Calculations on CrTaS2Se2 (space group P3m1) with rev-vdW-DF2 yield a mass per unit volume of 6.626 g/cm³, a nearest-neighbor distance averaged over all atoms of 2.436 Å, a cell length a of 3.264 Å, a lattice constant c of 12.36 Å and an average distance from the Ta site to its 6 nearest neighbors of 2.517 Å.
Calculations on rhombohedral tetrairon nitride (space group R-3m) with DFT (LDA) yield a computed band gap Eg of 0.00 eV.
With PW91, we obtain for a sheet of Nb2Mo2S5Se3 a density of electronic states g(E) within roughly 0.2 eV on either side of the Fermi level of 0.556 states/eV per atom.
With DFT (PBEsol), we obtain for MnVSi2 (space group P21) (-1.2% uniaxial strain along [010]) a longest Si–neighbour distance in the first coordination sphere of 2.914 Å and a ⟨ε⊥⟩ of 0.313 %.
With DFT (PBE), we obtain for rhombohedral AlZn (space group R-3m) a density of electronic states g(E) within roughly 0.2 eV on either side of the Fermi level of 0.341 states/eV per atom and an average Fermi velocity of 13.88 10⁵ m/s.
With DFT (PBE), we obtain for monoclinic AsGa2In2N3 (space group Pm) (-1.5% [100] uniaxial strain) a volume of 16.4 Å^3/atom.
With DFT (PBE), we obtain for rock-salt indium nitride a polycrystalline longitudinal elastic wave velocity vl of 5.912 km/s, an aggregate shear-wave velocity VS of 3.408 km/s and an elastic Debye temperature θD of 478.5 K. When InN (P63mc) is measured, the Debye temperature is 660 K (calorimetric, fit over narrow temperature range, heat capacity Debye fit).
With DFT (PBE), we obtain for cubic HfNbO6PbSr (space group F-43m) a formation energy from the elements of -2.64 eV/atom.
With LAK, we obtain for hexagonal Br3CsHf (space group P63/mmc) a density of electronic states g(E) within roughly 0.2 eV on either side of the Fermi level of 0.515 states/eV per atom.
Calculations on monoclinic HfNi2Si4Zr (space group Pm) (+1.5% biaxial strain in (001), no Poisson relaxation) with DFT (LDA) yield a density of electronic states g(E) within roughly 0.2 eV on either side of the Fermi level of 0.301 states/eV per atom.
Calculations on GaAlSb2 (space group C2/m) with DFT (PBE) (remark: without LO-TO splitting) yield a maximum zone-center phonon frequency (no LO-TO splitting) of 246 cm⁻¹.
With hybrid DFT (HSE06), we obtain for rock-salt ytterbium monoselenide a computed minimum direct band gap of 1.374 eV.
Calculations on CdHgZn2Te4 (space group I-4) (+0.75% uniaxial strain along [110]) with PET-OMat-S (machine-learned potential) yield a volume of 33.0 Å^3/atom.
Calculations on a sheet of WS2 with DFT (r2SCAN) yield a work function of 5.01 eV.
Calculations on Cs2PbSnCl6 (space group P4/m) (-1% uniaxial strain along [110]) with DFT (PBE) yield a volume of 36.0 Å^3/atom.
Calculations on LiHF2 (space group P4/mmm) with DFT (PBE) yield a volume of 12.1 Å^3/atom.
Calculations on Cs2TiCl6 (space group Fm-3m) (at 6 GPa) with DFT (PBE) yield an average electron effective mass of 2.07 m₀.
With LAK, we obtain for tetragonal BaMg4Si3 (space group P4/mmm) a density of electronic states g(E) within roughly 0.2 eV on either side of the Fermi level of 0.079 states/eV per atom.
With GW (G₀W₀@PBE), we obtain for rutile titanium dioxide (+1.5% [110] uniaxial strain) a computed minimum direct band gap of 3.257 eV. Measurements on unstrained TiO2 (rutile, P42/mnm) find a smallest direct gap of 3.2 eV.
Calculations on tetragonal N8Si5Zr (space group I-4) (in the unit cell of GeSi5N8) with vdW-DF-cx yield a computed minimum direct band gap of 3.509 eV.
With LAK, we obtain for orthorhombic Fe2NiPt (space group Pmmm) (+1.6% biaxial strain in (010), no Poisson relaxation) a density of electronic states g(E) within roughly 0.2 eV on either side of the Fermi level of 0.585 states/eV per atom, an average Fermi velocity of 4.579 10⁵ m/s, a spin polarization around the Fermi energy of -59.81 % and a maximum local spin moment of 3.164 μB.
Calculations on hexagonal C2NbSi (space group P63mc) with PET-OMAD-S (machine-learned potential) yield a lowest optical-branch frequency at the BZ center (negative for an imaginary mode) of 76.57 cm⁻¹.
Calculations on rhombohedral InN4Y3 (space group R-3m) with DFT (PBE) yield a computed band gap Eg of 0.95 eV.
Calculations on WO2Cl (space group P4/mmm) (+1.6% biaxial strain in the (001) plane) with AM05 (remark: doubtful) yield a density of electronic states g(E) within roughly 0.2 eV on either side of the Fermi level of 0.323 states/eV per atom.
With LDA+SOC, we obtain for trigonal Mo2W (space group P-3m1) (+1% biaxial strain parallel to (0001)) a density of electronic states g(E) within roughly 0.2 eV on either side of the Fermi level of 0.587 states/eV per atom and an average Fermi velocity of 7.092 10⁵ m/s.
Calculations on monoclinic IrRu4 (space group Cm) (+1.5% [010] uniaxial strain) with MACE-MPA-0 (machine-learned potential) yield a volume of 14.1 Å^3/atom.
Calculations on orthorhombic B3N2P (space group Imm2) (sheared by +3% between the [001] and [100] axes) with DFT (PBE) yield a lowest optical-branch frequency at the BZ center (negative for an imaginary mode) of 368.0 cm⁻¹.
Calculations on orthorhombic AgAl2Cu (space group Pmm2) (+4.5% [001] uniaxial strain) with PW91 yield a density of electronic states g(E) within roughly 0.2 eV on either side of the Fermi level of 0.263 states/eV per atom and an average Fermi velocity of 8.465 10⁵ m/s.
Calculations on a two-dimensional structure of gallium telluride (strained -2.4% along both in-plane axes) with DFT (PBEsol) yield a nearest-neighbor distance averaged over all atoms of 2.528 Å, a vertical distance between the top and bottom atoms of 5.057 Å, a shortest bond length from Ga to its first coordination sphere of 2.421 Å and a longest Ga–neighbour distance in the first coordination sphere of 2.636 Å.
With DFT (r2SCAN), we obtain for SrSi2-type barium disilicide (remark: without LO-TO splitting) a maximum zone-center phonon frequency (no LO-TO splitting) of 351 cm⁻¹. Experimentally, BaSi2 (orthorhombic, Pnma) has a highest zone-centre phonon of 486 cm⁻¹ (film, Raman microscopy).
Calculations on rhombohedral Al2S6Zn3 (space group R3) with DFT (LDA) yield a computed band gap Eg of 2.37 eV.
With DFT (LDA), we obtain for Zn5Se2Te3 (space group I-4m2) (+3% uniaxial strain along [001]) a strain energy of 3.030 meV/atom and an axial stress under uniaxial loading (tensile positive) of 1.317 GPa.